## CsLuZnS3 (No. 63)
DFT-r2SCAN results
volume: 26.5 Å³/atom

## Sr2CaF6 (No. 164)
DFT-r2SCAN results
volume: 15.2 Å³/atom

## Pb7Mn2O11 (No. 146)
r2SCAN+U results
volume: 21.5 Å³/atom

## matlockite-type BaIF
HSE06+D3 results
volume: 27.6 Å³/atom
observed: volume = 28.74 Å³/atom (diffraction)

## Sr2BiNiO6 (No. 87)
DFT-r2SCAN results
volume: 12.9 Å³/atom

## TlSe-type TlInSe2
HSEsol results
volume: 27.3 Å³/atom
observed: volume = 27.77 Å³/atom (diffraction)

## Li4MoTc2O12 (Pnma)
DFT-r2SCAN results
volume: 12.2 Å³/atom

## MnCl2 (No. 224)
r2SCAN+U+rVV10 results
volume: 26.7 Å³/atom

## ZrSiO (No. 129)
DFT-r2SCAN results
volume: 13.2 Å³/atom

## Na4Co3O8 (No. 213)
r2SCAN+U results
volume: 10.7 Å³/atom

## Ag2SiSe3 (No. 9)
HSEsol results
volume: 23.1 Å³/atom

## Ni3Bi2S2 (No. 51)
DFT-r2SCAN results
volume: 18.6 Å³/atom
observed: Ni3Bi2S2 (C2/m): volume = 18.28 Å³/atom (diffraction)